DFT results

Compound & Symmetry & Functional & Average volume per atom [A^3/atom] & experiment \\
\hline
tetragonal Zr-Co compound Zr$_{2}$Co & I4/mcm & DFT-r2SCAN & 19 & volume 18.62 Å³/atom (diffraction) \\
rhombohedral GdFe$_{3}$(BO$_{3}$)$_{4}$ & R32 & DFT-PBE & 10 & volume 9.87 Å³/atom (297 K, diffraction) \\
orthorhombic iridium sulfide IrS$_{2}$ & Pnma & vdW-DF2 & 19 & volume 16.54 Å³/atom (diffraction) \\
monoclinic NaH$_{3}$Se$_{2}$O$_{6}$ & P2$_{1}$/c & DFT-r2SCAN & 12 & - \\
zinc-blende CdSe & F-43m & BLYP & 32 & CdSe (P63mc): volume 28.05 Å³/atom (diffraction) \\
scheelite-type PbMoO$_{4}$ & - & r²SCANh & 15 & volume 14.88 Å³/atom (diffraction) \\
löllingite-type RuAs$_{2}$ & - & DFT-r2SCAN & 17 & volume 16.61 Å³/atom (diffraction) \\
gamma'-MoC & - & BEEF-vdW & 11 & - \\
Ni3P & I-4 & PBE+U & 12 & volume 10.98 Å³/atom (diffraction) \\
monoclinic Li(H$_{2}$SeO$_{3}$)(HSeO$_{3}$) & Pc & DFT-PBE & 12 & volume 10.82 Å³/atom (diffraction) \\
hexagonal La-Cu compound LaCu$_{2}$ & P6/mmm & RPBE & 22 & volume 20.76 Å³/atom (diffraction) \\
alpha-NiS & - & DFT (LDA) & 12 & volume 13.60 Å³/atom (diffraction) \\